Simulation summary

cubic ordered Na0.75Li0.25F (space group Pm-3m)
functional: LDA
V/N: 10.8 Å^3/atom

hexagonal ZnTe (space group P63mc)
functional: PET-OMat-S (machine-learned potential)
V/N: 29.6 Å^3/atom
measured: volume 27.59 Å³/atom (diffraction)

tetragonal ordered Cs0.5Na0.5F (space group P4/mmm)
functional: PBE
V/N: 22.8 Å^3/atom

ilmenite-type MgTiO3, 2.5 GPa
functional: PBEsol
V/N: 10.1 Å^3/atom
measured: MgTiO3 (R-3) at ambient pressure: volume 10.25 Å³/atom (diffraction)

bcc Au
functional: LDA
V/N: 16.6 Å^3/atom
measured: Au (Fm-3m): volume 16.88 Å³/atom (293 K, diffraction)

rock-salt CsF, 2 GPa
functional: PBEsol
V/N: 24.8 Å^3/atom
measured: CsF (Fm-3m) at ambient pressure: volume 27.11 Å³/atom (diffraction)

antifluorite Mg2Ge (space group Fm-3m)
functional: LDA
V/N: 20.9 Å^3/atom

tetragonal NbCu2Ir (space group P4/mmm)
functional: PBEsol
V/N: 13.7 Å^3/atom

tetragonal BaCu2S2 (space group I4/mmm)
functional: PBEsol
V/N: 18.3 Å^3/atom
measured: BaCu2S2 (Pnma): volume 19.51 Å³/atom (diffraction)

gersdorffite-P213 (NiAsS)
functional: PBEsol
V/N: 14.7 Å^3/atom
measured: volume 15.34 Å³/atom (diffraction)

Mo3W (space group Fm-3m)
functional: LAK
V/N: 16.4 Å^3/atom

hexagonal ReB2
functional: PBE
V/N: 9.2 Å^3/atom
measured: volume 9.08 Å³/atom (diffraction)